TiV2Sb (P4_2/mmc) was studied in rev-vdW-DF2, where its enthalpy of formation equals -0.16 eV/atom.
RbKAg2Se2 (P-3m1) was studied in PET-OMat-S+D3(BJ) (machine-learned potential) (remark: without LO-TO splitting), where its maximum zone-center phonon frequency (no LO-TO splitting) equals 157 cm⁻¹.
YLaSi2 (Amm2) was studied in TM, where its V/N equals 23.2 Å3/atom.
Within HSE06, CaGeSeO6 (P312) is found to have a calculated VBM–CBM gap of 5.08 eV.
Ni2Cu3Al3 (P-62m) was studied in SevenNet-l3i5 (machine-learned potential), where its elastic stiffness constant C44 equals 59.06 GPa, its Poisson's ratio from the Hill-averaged bulk and shear moduli equals 0.354, its polycrystalline longitudinal sound velocity equals 5.652 km s⁻¹, its shear sound speed (polycrystalline) equals 2.684 km s⁻¹ and its Debye characteristic temperature from elastic data equals 386.6 K.
Within HSE06, AlB2-type MnB2 (P6/mmm) is found to have a mean density of states in a window of roughly ±0.4 eV centred on EF of 0.087 states/eV per atom and a largest atomic spin magnetic moment of 3.616 μ_B. When MnB2 (P6/mmm) is measured, the ordered moment is 2.6 μB (for Mn, 77 K).
zinc-blende boron arsenide was studied in GFN1-xTB (tight binding), where its V/N equals 13.1 Å3/atom. In experiments on BAs (F-43m), the volume is 13.63 Å³/atom (diffraction).
HfVSe2Te2 (P2/m) was studied in PBEsol+DMFT, where its largest long-lived d-shell local moment in the paramagnetic state equals 1.388 μ_B, its maximum equal-time d-shell moment equals 2.212 μ_B and its QP mass enhancement equals 2.536.
Within PET-OMat-S (machine-learned potential), Au2AgNiIn2 (C2) ((010)-plane biaxial strain: +1%) is found to have an elastic strain energy of 1.211 meV per atom and an average in-plane stress (σxx + σyy)/2 (tensile > 0) of 1.014 GPa.
CaGeAs2O8 (C2/m) was studied in r2SCAN (remark: doubtful: two programs disagree under PBEsol), where its avg. NN distance rNN equals 1.752 angstrom.
Ga2Al4N3As3 (Cm) was studied in PBEsol, where its B0 equals 100 GPa.
HfTi3Ga2N2 (P3m1) was studied in SevenNet-0 (machine-learned potential), where its B0 equals 153 GPa.
Within MACE-MPA-0 (machine-learned potential), MnFe2Ni (R-3m) is found to have an elastic stiffness constant C44 of 60.98 GPa, a Poisson's ratio from the Hill-averaged bulk and shear moduli of 0.306, a polycrystalline longitudinal sound velocity of 5.430 km s⁻¹, a shear sound speed (polycrystalline) of 2.868 km s⁻¹ and a Debye characteristic temperature from elastic data of 426.6 K.
YRh2NiB (P4/mmm) was studied in r2SCAN (remark: doubtful), where its bulk resistivity at room temperature equals 12.4 μΩ cm.
Within PET-OMat-S (machine-learned potential), Zr4RhGa (I422) is found to have an elastic stiffness constant C44 of 36.54 GPa, a Poisson's ratio from the Hill-averaged bulk and shear moduli of 0.384, a polycrystalline longitudinal sound velocity of 4.453 km s⁻¹, a shear sound speed (polycrystalline) of 1.933 km s⁻¹ and a Debye characteristic temperature from elastic data of 239.2 K.
Within HSE06, CoSiN2 (P63/mmc) is found to have a B0 of 212 GPa.
Within HSE06+D3(BJ), LuH2I (R-3m) is found to have a B0 of 45 GPa.
AgPtSb (F-43m) was studied in PET-MAD-S 1.6 (machine-learned potential) (remark: without LO-TO splitting), where its maximum zone-center phonon frequency (no LO-TO splitting) equals 151 cm⁻¹.
Na2LiBi (P6_3/mmc) was studied in PBEsol, where its enthalpy of formation equals -0.44 eV/atom.
MgWRh2 (Cmmm) was studied in r2SCAN, where its mean density of states in a window of roughly ±0.4 eV centred on EF equals 0.566 states/eV per atom.
Within LDA, Mo2Ru3Al2Rh (Amm2) (remark: doubtful: it includes the strain energy of another functional's geometry) is found to have an enthalpy of formation of -0.23 eV/atom.
Ta2Se (P4/nmm) (uniaxial strain ∥ [110]: -2.4%) was studied in MN15-L, where its mean density of states in a window of roughly ±0.2 eV centred on EF equals 0.627 states/eV per atom.
SrPtCuZn (R3m) (+2.4% axial strain along [1-100] at fixed cross-section) was studied in HSE06, where its calculated VBM–CBM gap equals 0.00 eV.
Within Tersoff (force field), B3 zinc oxide ((110)-plane biaxial strain: +1.6%) is found to have a V/N of 12.0 Å3/atom. In the lab, unstrained ZnO (P63mc) shows a volume of 11.90 Å³/atom (293 K, diffraction).
Within HSEsol, YHfIr2 (P4/mmm) is found to have a V/N of 18.2 Å3/atom.
BaHBrCl (Pm) (at p = 4 GPa) was studied in HSE06 (remark: without LO-TO splitting), where its maximum zone-center phonon frequency (no LO-TO splitting) equals 4391 cm⁻¹.
TaAu (P4/mmm) was studied in LDA, where its V/N equals 16.6 Å3/atom.
RbKCa2As2 (P4mm) (with the lattice vectors of RbKCa2P2) was studied in GW (G0W0@HSE06), where its calculated Eg^dir equals 2.985 eV.
YSc5Al4 (P4/mmm) was studied in HSE06, where its V/N equals 21.2 Å3/atom.
Within PBEsol, NiSbTe (Pmn21) is found to have an enthalpy of formation of -0.25 eV/atom.
BaCdSn2Te4 (P2/m) was studied in HSE06, where its calculated VBM–CBM gap equals 0.00 eV.
Mg2Y3Sn (P-3m1) was studied in PET-OMAD-S (machine-learned potential), where its B0 equals 49 GPa.